Calculated properties

Task: estimate the DFT (PBE) result for W2MoSi6 (C222) (-0.5% biaxial strain in the (001) plane).
Answer: average volume per atom 13.6 Å³/atom

Q: What does DFT (PBE) give for ordered Ga$_{0.5}$Sc$_{0.5}$N (P4/mmm, tetragonal)?
A: The average volume per atom is 10.8 Å³/atom.

Experiment gives Fe (Im-3m) a volume of 11.77 Å³/atom (300 K, diffraction).
Task: estimate the r2SCAN meta-GGA result for iron (I4/mmm, tetragonal).
Answer: average volume per atom 11.4 Å³/atom

Q: What does DFT (PBEsol) give for TiNb2N3 (C2/m) (+0.5% biaxial strain in the (001) plane)?
A: The average volume per atom is 10.2 Å³/atom.

Task: estimate the DFT-LDA result for VCuO$_4$ (Imma, orthorhombic) (+1% uniaxial strain along [001]).
Answer: average volume per atom 10.1 Å³/atom

Task: estimate the DFT (PBE) result for YAuO$_2$ (P6$_3$/mmc, hexagonal) (+3% biaxial strain in the (0001) plane).
Answer: average volume per atom 17.5 Å³/atom

Task: estimate the PET-OMat-S (machine-learned potential) result for WMoN2 (P3m1) (-3% biaxial strain in the (0001) plane).
Answer: average volume per atom 9.8 Å³/atom

Q: What does PET-MAD-S 1.6 (machine-learned potential) give for ordered TiGe$_{0.25}$Si$_{1.75}$ (C2, monoclinic) (-2.4% uniaxial strain along [010])?
A: The average volume per atom is 13.8 Å³/atom.

Measurements on NaBiO3 (R-3) find a volume of 14.30 Å³/atom (diffraction).
Task: estimate the r2SCAN meta-GGA result for sodium bismuthate(V) (R3c, rhombohedral) (started as Cc).
Answer: average volume per atom 13.2 Å³/atom

Task: estimate the DFT (PBE) result for Nb$_3$S$_4$ (P6$_3$/m, hexagonal).
Answer: average volume per atom 19.4 Å³/atom

Q: What does PET-OMat-S (machine-learned potential) give for WGeC$_2$ (P3m1, trigonal)?
A: The average volume per atom is 12.8 Å³/atom.

In experiments on SiPd (Pnma), the volume is 14.51 Å³/atom (diffraction).
Q: What does RPBE give for SiPd (F-43m)?
A: The average volume per atom is 20.8 Å³/atom.

Q: What does DFT (PBEsol) give for MoAl$_2$ (Fm$\bar{3}$m, cubic)?
A: The average volume per atom is 18.2 Å³/atom.

Task: estimate the MACE-MPA-0 (machine-learned potential) result for Pd$_3$AgCu$_2$Sn$_2$ (Pm, monoclinic) (-0.8% biaxial strain in the (001) plane).
Answer: average volume per atom 16.2 Å³/atom

Q: What does SevenNet-0 (machine-learned potential) give for Sr$_2$SnTiO$_6$ (P4/mmm, tetragonal) (started as P4mm)?
A: The average volume per atom is 13.1 Å³/atom.

Task: estimate the DFT (PBEsol) result for Ga3AlN4 (P3m1).
Answer: average volume per atom 11.1 Å³/atom

In the lab, PtS2 (P-3m1) shows a volume of 18.26 Å³/atom (diffraction).
Task: estimate the PET-OMAD-S (machine-learned potential) result for platinum(IV) sulfide (Pa$\bar{3}$, cubic).
Answer: average volume per atom 16.3 Å³/atom

Q: What does PBE+D3(BJ) give for ordered MoS$_{1.5}$Se$_{0.5}$ (P3m1, trigonal) (+1% uniaxial strain along [1-100])?
A: The average volume per atom is 18.0 Å³/atom.

Q: What does DFT (PBE) give for SnGeSi$_2$O$_8$ (P3, trigonal)?
A: The average volume per atom is 18.3 Å³/atom.

Task: estimate the MACE-MPA-0+D3(BJ) (machine-learned potential) result for Sr$_2$ZrTiO$_6$ (I4/m, tetragonal).
Answer: average volume per atom 13.1 Å³/atom

Task: estimate the DFT (PBE) result for L12 scandium trialuminide (Pm$\bar{3}$m, cubic) (at 12 GPa).
Answer: average volume per atom 15.5 Å³/atom

Experimentally, AuMg (Pm-3m) has a volume of 17.48 Å³/atom (diffraction).
Q: What does EAM (force field) give for CsCl-type AuMg?
A: The average volume per atom is 19.1 Å³/atom.

Q: What does DFT (PBE) give for ψ-Au$_3$In$_2$ (-0.5% uniaxial strain along [11-20])?
A: The average volume per atom is 22.0 Å³/atom.

Q: What does DFT (PBE) give for CdScInO4 (R3m) (+3% uniaxial strain along [0001])?
A: The average volume per atom is 14.4 Å³/atom.